Simulation summary

crystal  space group  case  experiment  method  remark  result
As4 Ga3 In3 Sb2  Cm  -  -  vdW-DF  -  calculated VBM–CBM gap 0.00 eV
rock-salt NaH  -  (001)-plane biaxial strain: -1%  -  PBE+D3(BJ)  doubtful  lowest q = 0 optical phonon frequency ν_opt (minus sign if imaginary) 564.0 cm-1
Ga2 H2 Pb1  P-3m1  -  -  PBEsol  -  lowest q = 0 optical phonon frequency ν_opt (minus sign if imaginary) 30.56 cm-1
As1 I3  R-3  under uniaxial strain of +2% in the [1-100] direction  -  LAK  -  average electron effective mass 0.76 m0
N4 Nb3 Ta1  R-3m  at p = 2.5 GPa  -  PBEsol  -  cell volume per atom 10.4 A^3/atom
Mo1 S1 Se1  P-3m1  P-3m1 configuration, 25% heteroatomic pairs  -  PBEsol  doubtful: it includes the strain energy of another functional's geometry  energy per atom referenced to the P-6m2-ordered phase with 30% unlike pairs -4.068 meV per atom
Ge1 Mo1  P2_13  constrained to the RuGe lattice  -  PBEsol  -  nearest-neighbor distance averaged over all atoms 2.441 Å; ⟨d⟩ from the Mo site to its 13 NNs 2.763 Å
Hf1 O6 Pb2 Sn1  P4/mmm  -  -  PBE  -  length of lattice vector a 4.157 Å; c-axis length 8.236 Å; volumetric mass density 9.421 g/cm3; nearest-neighbor distance averaged over all atoms 2.233 Å
Bi2 In3 K3  P-6m2  -  -  r2SCAN  -  cell volume per atom 38.0 A^3/atom
HfSnSe4  Cmmm  on the lattice of TiSnSe4  -  r2SCAN  -  nearest-neighbor distance averaged over all atoms 2.605 Å; ⟨d⟩ from the Hf site to its 6 NNs 2.607 Å
As1 In5 P4  I-4m2  (001)-plane biaxial strain: -1.5%  -  r2SCAN  -  average electron effective mass 0.06 m0
Mo4 S7 Se1  Pm  (001)-plane biaxial strain: -4.5%  -  PBE+D3(BJ)  -  strain energy 66.74 meV per atom; direction-averaged in-plane stress σ_ip (positive for tension) -14.44 GPa
Cd4 S5 Te1 Zn2  P3m1  at p = 1 GPa  -  PBE0+D4  -  calculated lowest direct bandgap 1.798 eV
Cu7 In1 O4  C2/m  -  -  PBE+D4  doubtful: it includes the strain energy of another functional's geometry  E_form -0.38 eV atom⁻¹
tetragonal perovskite SrZrO3  -  -  -  PBE  -  average electron effective mass 0.70 m0
Co1 Ru3  R-3m  -  -  PBEsol  doubtful  density of states within about 0.2 eV of the Fermi energy 1.218 states/eV per atom; highest spin magnetic moment among all atomic sites 1.204 μ_B
Ge1 Mo1 S4  Imma  -  -  rev-vdW-DF2  -  cell volume per atom 20.1 A^3/atom
O9 Se1 W2  P4/mmm  at p = 4.5 GPa  -  PBE  doubtful  density of states within about 0.4 eV of the Fermi energy 0.286 states/eV per atom
monoclinic HfO2  P21/c  -  shear modulus 109.2 GPa (powder, sonic resonance at room temperature), Young's modulus 240 GPa (monoclinic, 298 K)  r2SCAN  -  Voigt–Reuss–Hill shear modulus 103.5 GPa; E_Hill 266.0 GPa
K6 Mn1 Se4  P6_3mc  opposite spins on successive (0001) layers  -  LDA  -  magnetic moment per atom 0.00 Bohr magnetons per atom
Fe3TeO6  R3  -  -  PET-OMat-S (machine-learned potential)  -  bulk modulus B_0 119 GPa
Ba1 O6 Sr1 Ti2  Pm  at p = 6 GPa  Ba1 O6 Sr1 Ti2 (alloy, Pm-3m): smallest direct gap 3.96 eV (film, optical transmittance)  PBEsol  doubtful: the cell may not be fully relaxed  calculated lowest direct bandgap 2.133 eV
F4 K1 Y1  R-3m  -  F4 K1 Y1 (phase not stated): density 3.6 g/cm³  PBE  -  length of lattice vector a 4.027 Å; c-axis length 21.13 Å; volumetric mass density 3.425 g/cm3; nearest-neighbor distance averaged over all atoms 2.318 Å; min. F–1NN distance 2.159 Å; maximum distance from F to its first-shell neighbors 2.496 Å
Co3 Cu2  P-3m1  under uniaxial strain of +1.2% in the [0001] direction  -  PBEsol  -  mean transverse normal strain -0.261 %
Fe2 Mn1 Ni5  Pmmm  -  -  PBE  -  volumetric mass density 8.335 g/cm3; nearest-neighbor distance averaged over all atoms 2.497 Å; length of lattice vector a 3.523 Å; b-axis length 3.585 Å; c-axis length 7.257 Å; ⟨d⟩ from the Mn site to its 12 NNs 2.555 Å
Na2Si2O5  Ccc2  -  -  r2SCAN  -  average electron effective mass 0.52 m0
Hf1 S2  P-3m1  constrained to the HfSe2 lattice  unstrained Hf1 S2 (1T, CdI2-type, P-3m1): band gap 1.99 eV (300 K, optical absorption)  r²SCAN+D3(BJ)  -  calculated VBM–CBM gap 1.75 eV
Mg2CdZn3O6  P3m1  +3% biaxial strain in the (0001) plane  -  HSE06@PBE  -  calculated VBM–CBM gap 1.95 eV
Pt1 S1 Se1  -  nanosheet, constrained to the SnSSe lattice  -  PBEsol  doubtful  conduction band minimum below the vacuum level 4.98 eV
α-CuInSe2  -  -  band gap 1.04 eV (298 K)  r2SCAN  doubtful: the gap is so narrow that the bands may be crossed or inverted  calculated lowest direct bandgap 0.068 eV
C54 TiSi2  Fddd  (001)-plane biaxial strain: +2%  -  BLYP  -  density of states within about 0.2 eV of the Fermi energy 0.355 states/eV per atom
B2 Ba1 Ir2  I4/mmm  -  -  PBE  -  calculated VBM–CBM gap 0.00 eV